## orthorhombic GeNi (Pnma)
GGA-PBEsol results
V/N: 13.1 Å^3/atom
experiment: volume 13.40 Å³/atom (diffraction)

## Cs2NaScI6 (Fm-3m)
PET-OMAD-S (machine-learned potential) results
V/N: 41.6 Å^3/atom

## Mo4SSe4Te3 (P3m1)
PBE+D3(BJ) results
V/N: 21.0 Å^3/atom

## orthorhombic HgMgO3Sn (Pmm2), 12 GPa
GGA-PBEsol results
V/N: 12.3 Å^3/atom

## rhombohedral C2In4Sn (R3m)
rev-vdW-DF2 results
V/N: 21.8 Å^3/atom

## Co2NiSi6 (P-3m1), -0.5% biaxial strain in the (0001) plane
GFN1-xTB (tight binding) results
V/N: 13.9 Å^3/atom

## cubic MnO2 (Fd-3m)
GGA-PBEsol results
V/N: 10.7 Å^3/atom
experiment: MnO2 (P42/mnm): volume 9.25 Å³/atom (diffraction)

## rhombohedral N2SiTi (R-3m), 15 GPa
PET-OMAD-S (machine-learned potential) results
V/N: 8.0 Å^3/atom

## rhombohedral CGeSi6 (R3), biaxially strained by -1% in the (0001) plane
PET-OMat-S (machine-learned potential) results
V/N: 16.0 Å^3/atom

## SnSiO4 (C2), +2% uniaxial strain along [001]
GGA-PBEsol results
V/N: 18.4 Å^3/atom

## Ca (Im-3m)
SCAN results
V/N: 43.2 Å^3/atom
experiment: Ca (Fm-3m): volume 43.63 Å³/atom (299 K, diffraction)

## cubic AlAuCu2 (Fm-3m), 2.5 GPa
PET-OMat-S (machine-learned potential) results
V/N: 13.8 Å^3/atom